Ag1 Rb1 Te3 U1 in #63 by r²SCAN+rVV10 → VBM-referenced center of mass of the occupied U 5f partial DOS -0.51 eV, 5s orbital population per Te atom (occupied states) 1.7, VBM-referenced center of mass of the occupied Te 5s partial DOS -10.47 eV, 5p orbital population per Te atom (occupied states) 4.6, VBM-referenced center of mass of the occupied Te 5p partial DOS -1.93 eV
Cu3MoS4 in P-43m by r2SCAN meta-GGA → quadrupole asymmetry parameter for sulfur 0.00, abs(CQ) for S 1.27 MHz, maximum sulfur nuclear quadrupole resonance (NQR) frequency 0.636 MHz
Ba1 Co1 O6 Se2 in #15 by r²SCAN+U → energy above the convex hull 44 meV/atom, calculated density 4.52 g/cm³
Cd6 Sb12 Sr11 in #12 by r²SCAN+rVV10 → 4d orbital population per Cd atom (occupied states) 10, VBM-referenced center of mass of the occupied Cd 4d partial DOS -9.21 eV, 5s orbital population per Sb atom (occupied states) 1.8, VBM-referenced center of mass of the occupied Sb 5s partial DOS -8.93 eV, 5p orbital population per Sb atom (occupied states) 4.7, VBM-referenced center of mass of the occupied Sb 5p partial DOS -1.96 eV
Ag5 Mg1 Y2 in #139 by r2SCAN meta-GGA (remark: metallic, and in good metals electrons carry most of the heat) → bulk-to-shear modulus ratio 2.97, longitudinal wave velocity 3.86 km s⁻¹, transverse acoustic velocity 1.86 km s⁻¹, average elastic wave velocity vm 2.09 km s⁻¹, θD 226 K, minimum lattice contribution to the thermal conductivity 0.56 W/mK
Na2 Pd3 Sn2 in #166 by r2SCAN meta-GGA → V/N 19.9 A^3/atom
Ca1 O6 Se1 V1 in #163 by r2SCAN meta-GGA → net magnetic moment μ 0.00 μ_B/atom
Cl8 Cs1 Ga2 Tl1 in #148 by r²SCAN+rVV10 → VBM-referenced center of mass of the occupied Ga 4s partial DOS -7.77 eV, 4p orbital population per Ga atom (occupied states) 1.5, 3p orbital population per Cl atom (occupied states) 5.4, VBM-referenced center of mass of the occupied Cl 3p partial DOS -1.55 eV
Bi4 La5 S1 in #71 by r²SCAN+rVV10 → elastic constant C44 19.5 GPa, elastic constant C55 61.5 GPa, elastic constant C66 20.6 GPa
Pt5 Rh1 Sc4 in #12 by r2SCAN meta-GGA → unscreened plasma frequency 3.26 eV, RMS Fermi velocity 4.27 ×10⁵ m/s, figure of merit ρ0λ 21.2 ×10⁻¹⁶ Ω m², min. plasma freq. 3.16 eV, maximum plasma frequency 3.44 eV, ρλ along the most favorable axis 19.2 ×10⁻¹⁶ Ω m²
Al3 Mg1 Ni4 in #166 by r2SCAN meta-GGA → ħω_p (intraband, unscreened) 6.56 eV, minimum unscreened ħω_p over polarizations 6.14 eV, LSPR quality factor −ε′/ε″ (λ = 633 nm) 0.12, solar absorptance of an opaque sample 37 %, visible transmittance T_vis at a film thickness of 10 nm 42 %, interband ε2 averaged over 800–2500 nm 8.9
Ba1 Ca12 Sr3 in #123 by r2SCAN meta-GGA → logarithmic volume derivative of the magnetic moment 1.43, incompressibility K 15.4 GPa
C30H16Cl2CuN4O4 in #2 by HSE06 hybrid DFT → theoretical minimum direct band gap 2.38 eV
Ca1 Ir2 Si2 Sr1 in #99 by r2SCAN meta-GGA → NN Ir–Si separation 2.40 Å, NN Ca–Si separation 3.09 Å, NN Sr–Si separation 3.22 Å
NbNiRhCu in I-4m2 by r2SCAN meta-GGA → ε″ (interband, 0.5 eV) 5.8, ε″ (interband, 0.75 eV) 13, ε″ (interband, 1 eV) 29, ε″ (interband, 1.25 eV) 40, ε″ (interband, 1.5 eV) 32, ε″ (interband, 2 eV) 29
SmAlO3 perovskite by HSE06 hybrid DFT (remark: 4f levels left out) → theoretical minimum direct band gap 6.21 eV
Au3 Pd4 Zr2 in #12 by r2SCAN meta-GGA → unscreened plasma frequency 3.42 eV, RMS Fermi velocity 4.26 ×10⁵ m/s, figure of merit ρ0λ 19.1 ×10⁻¹⁶ Ω m², min. plasma freq. 3.06 eV, maximum plasma frequency 3.73 eV, ρλ along the most favorable axis 16.2 ×10⁻¹⁶ Ω m²
S2 Sc5 Si2 in #64 by r2SCAN meta-GGA → elastic constant C44 57.7 GPa, elastic constant C55 53.5 GPa, elastic constant C66 28.8 GPa
Rb2CrPu3O12 in C2/m by r²SCAN+U → NN Pu–O separation 1.89 Å, NN Cr–O separation 1.93 Å, NN Rb–O separation 3.22 Å
Rh5 Sb1 in #65 by r2SCAN meta-GGA → average Bader volume per Rh atom 14.5 Å3, average Bader volume per Sb atom 15.1 Å3
Ni2 Sn1 Sr1 in #194 by r2SCAN meta-GGA → 3d orbital population per Ni atom (occupied states) 9.0, EF-referenced center of mass of the occupied Ni 3d partial DOS -1.62 eV, 5s orbital population per Sn atom (occupied states) 1.5, EF-referenced center of mass of the occupied Sn 5s partial DOS -8.17 eV, 5p orbital population per Sn atom (occupied states) 3.5, EF-referenced center of mass of the occupied Sn 5p partial DOS -3.07 eV
CuS in P63mc by r2SCAN meta-GGA → principal EFG component Vzz at the Cu site -2.30 ×10²¹ V/m², quadrupole asymmetry parameter for copper 0.00, abs(CQ) for Cu 12.2 MHz, maximum copper nuclear quadrupole resonance (NQR) frequency 6.11 MHz, principal EFG component Vzz at the S site -2.93 ×10²¹ V/m², quadrupole asymmetry parameter for sulfur 0.00 [measured: CuS (Cmcm): NQR frequency 14.88 MHz (for Cu, for ⁶³Cu, at the site with the higher frequency, at 4.2 K, by nuclear quadrupole resonance, on a powder)]
Ga1 Si1 Y2 in #38 by r2SCAN meta-GGA → N_4d(EF) of Y in states/(eV·Y atom) 0.49, N_4s(EF) of Ga in states/(eV·Ga atom) 0.008, N_4p(EF) of Ga in states/(eV·Ga atom) 0.18, N_3p(EF) of Si in states/(eV·Si atom) 0.095
Br6 Li2 Pb1 Sr1 in #146 by r²SCAN+SOC → r2SCAN band gap with spin-orbit coupling 3.25 eV